Nd2Cu(SO4)2(TeO3)2 (P-1): theory against experiment

Volume
- calculated, r²SCAN+U: 14.15 Å³/atom
- calculated, r²SCAN: 14.13 Å³/atom
- expt.: 14.09 Å³/atom (298 K, diffraction)